| formula | symmetry | system | theory | remark | calculated min. direct gap [eV] | lab value |
|---|---|---|---|---|---|---|
| trigonal AlAsSSi | P3m1, No. 156 | - | r²SCAN+rVV10 | - | 2.362 | - |
| tetragonal AuCu2S4Sb | I-42m, No. 121 | +2% uniaxial strain along [001], other dimensions held | HSEsol | doubtful | 0.461 | - |
| trigonal S10Sn3Zr2 | P-3m1, No. 164 | - | HISS | - | 2.698 | - |
| orthorhombic Al2As3In | Imm2, No. 44 | at 4 GPa | WC | - | 1.300 | - |
| rhombohedral InS | R3m, No. 160 | - | HSE06+D3(BJ) | - | 1.699 | InS (orthorhombic, Pnnm): smallest direct gap = 2.58 eV (single crystal, 10 K, optical absorption) |
| rhombohedral BiLaO3 | R-3, No. 148 | at 2 GPa | PBEsol | - | 2.594 | - |
| orthorhombic O3SrZr | Imma, No. 74 | - | PBEsol | - | 3.654 | - |
| tetragonal CsLiMgTe2 | I-4m2, No. 119 | - | RS-DDH | - | 3.720 | - |